orthorhombic Mg₅CdTeS₂Se₃ in Pmm2 by PET-OMat-S (machine-learned potential) -> transverse sound velocity vt of the polycrystalline aggregate 2.910 km/s, Debye temperature ΘD from the average sound velocity 346.5 K
Mg3HgZn2S2Se4 in P1 by PET-OMat-S+D3(BJ) (machine-learned potential) -> transverse sound velocity vt of the polycrystalline aggregate 2.023 km/s, Debye temperature ΘD from the average sound velocity 234.7 K
monoclinic Sr₄HfPbO₈ in P2/m by MACE-MPA-0 (machine-learned potential) -> transverse sound velocity vt of the polycrystalline aggregate 2.761 km/s, Debye temperature ΘD from the average sound velocity 366.8 K
tetragonal GaAl₆P₇ in I4̄m2 by PBEsol -> transverse sound velocity vt of the polycrystalline aggregate 4.232 km/s, Debye temperature ΘD from the average sound velocity 513.0 K
tetragonal ordered Hf₀.₅Ti₀.₅SiO₄ in I4̄m2 by r2SCAN -> transverse sound velocity vt of the polycrystalline aggregate 4.578 km/s, Debye temperature ΘD from the average sound velocity 700.5 K
monoclinic ordered Mg₀.₈Zn₀.₂S₀.₄Te₀.₄Se₀.₂ in Cm by MACE-MPA-0 (machine-learned potential) -> transverse sound velocity vt of the polycrystalline aggregate 2.271 km/s, Debye temperature ΘD from the average sound velocity 251.4 K
Sc2OS2 in Cmc21 by rVV10 -> transverse sound velocity vt of the polycrystalline aggregate 3.595 km/s, Debye temperature ΘD from the average sound velocity 468.4 K
InAl3P3Sb in P3m1 by PBEsol -> transverse sound velocity vt of the polycrystalline aggregate 3.124 km/s, Debye temperature ΘD from the average sound velocity 361.2 K
monoclinic LiCuIn₂Te₃Se in Cm by PET-OMat-S (machine-learned potential) -> transverse sound velocity vt of the polycrystalline aggregate 1.745 km/s, Debye temperature ΘD from the average sound velocity 185.3 K
monoclinic ordered CdGeAs₁.₅P₀.₅ in C2 by PET-MAD-S 1.6 (machine-learned potential) -> transverse sound velocity vt of the polycrystalline aggregate 2.382 km/s, Debye temperature ΘD from the average sound velocity 272.5 K
Zn4SbPN6 in Cm by PBEsol -> transverse sound velocity vt of the polycrystalline aggregate 3.617 km/s, Debye temperature ΘD from the average sound velocity 531.3 K
wurtzite carborundum, started as wurtzite by r2SCAN -> transverse sound velocity vt of the polycrystalline aggregate 7.925 km/s, Debye temperature ΘD from the average sound velocity 1191 K [measured: SiC (3-layer polytype, F-43m): Debye temperature = 1110 K (calorimetric, T→0 limit from published cryogenic heat capacities); SiC (phase not stated): transverse speed of sound = 7.57 km/s (typical polycrystalline ceramic, density 3.16 g/cm3)]